Crystal & Symmetry & Case & Functional & Remark & Result & expt. \\
\hline
Nb4NiSi3 & I4/mcm & - & GGA-PBE & - & mean atomic volume 15.2 Å3/atom & - \\
trigonal ZrHfSSe$_{3}$ & P3m1, trigonal & biaxially strained by -1.5% in the (0001) plane & PBE+D3(BJ) & - & relative change in the (0001) interplanar spacing 0.569 % & - \\
ordered W$_{0.5}$Mo$_{0.5}$Se$_{2}$ & - & two-dimensional (2D) nanosheet, uniaxial strain of +0.8% parallel to the shortest primitive vector & GGA-PBEsol & - & E$_{vac}$ − E$_{CBM}$ 3.73 eV & - \\
β-Sn3N4 & P63/m & - & PET-OMAD-S (machine-learned potential) & - & elastic stiffness constant C$_{11}$ 151.2 GPa; elastic stiffness constant C$_{12}$ 108.9 GPa; elastic stiffness constant C$_{13}$ 68.74 GPa; elastic stiffness constant C$_{33}$ 238.0 GPa; elastic stiffness constant C$_{44}$ -15.65 GPa & - \\
V6Fe4Al2B & Fd-3m & - & GGA-PBE & - & cell parameter a 10.82 Å & - \\
Sr3Fe2O5 & Immm & +1% biaxial strain in the (001) plane, other dimensions held & GGA-PBEsol & doubtful & elastic strain energy 2.345 meV per atom & - \\
monoclinic ordered WS$_{1.25}$Se$_{0.75}$ & Pm, monoclinic & biaxially strained by +3% in the (001) plane & GW (G₀W₀@PBE) & - & computed direct band gap 1.591 eV & - \\
rhombohedral SnPbSe$_{2}$Te & R3m, rhombohedral & - & HSE06 hybrid DFT & - & computed band gap 0.00 eV & - \\
orthorhombic TlCsBrF$_{2}$ & Imm2, orthorhombic & -1% uniaxial deformation along [001] & GGA-PBE & - & cell parameter a 7.975 Å; b 9.774 Å; unit-cell parameter c 7.519 Å; mass density 5.159 g/cm³; average nearest-neighbor distance 2.559 Å; shortest bond length from F to its first coordination sphere 2.222 Å & - \\
hexagonal TiW$_{3}$S$_{4}$Se$_{4}$ & P$\bar{6}$m2, hexagonal & - & DFT-LDA & - & near-Fermi-level density of states (DOS, window half-width ≈ 0.4 eV) 0.218 states/eV per atom & - \\
M'-TaYO$_{4}$ & P2/c, monoclinic & biaxially strained by -2.25% in the (001) plane & MACE-MPA-0 (machine-learned potential) & - & mean atomic volume 12.4 Å3/atom & unstrained TaYO4 (P2/c): volume 12.25 Å³/atom (diffraction) \\
monoclinic Li$_{4}$SiGeO$_{6}$ & Cm, monoclinic & -1.2% uniaxial deformation along [001] & vdW-DF2 & - & mean atomic volume 11.0 Å3/atom & - \\
monoclinic V$_{2}$Nb$_{3}$TaC$_{6}$ & C2/m, monoclinic & -0.8% uniaxial deformation along [010] & PET-MAD-S 1.6 (machine-learned potential) & - & mean atomic volume 10.5 Å3/atom & - \\
orthorhombic AlAuPt$_{10}$P$_{2}$ & Pmmm, orthorhombic & - & GGA-PBE & doubtful & near-Fermi-level density of states (DOS, window half-width ≈ 0.4 eV) 0.464 states/eV per atom & - \\
tetragonal SnInAg$_{6}$ & P4/mmm, tetragonal & biaxially strained by +1% in the (100) plane & GGA-PBE & doubtful & near-Fermi-level density of states (DOS, window half-width ≈ 0.2 eV) 0.272 states/eV per atom & - \\
monoclinic ordered Mg$_{0.75}$Zn$_{0.25}$S & Cm, monoclinic & - & GGA-PBEsol & - & computed direct band gap 2.769 eV & - \\